Calculated properties

With PET-OMat-S (machine-learned potential), we obtain for chromium silicide (Cr2Si) (space group P-3m1) (-1.6% isotropic strain within the (11-20) plane) a volume of 11.7 Å³/atom.

Calculations on PtSeTe (space group P3m1) with PBE+D3(BJ) yield a formation energy of -0.38 eV/atom.

Measurements on unstrained CsPbBr2Cl (alloy, Pnma) find a band gap of 2.59 eV. Calculations on CsPbBr2Cl (space group P4/mmm) (-1% biaxial strain in the (110) plane) with AM05 yield a calculated smallest direct gap of 1.476 eV.

With DFT (PBEsol), we obtain for Cd2Zn5S6Se (space group R3m) (remark: doubtful: it includes the strain energy of another functional's geometry) a formation energy of -0.70 eV/atom.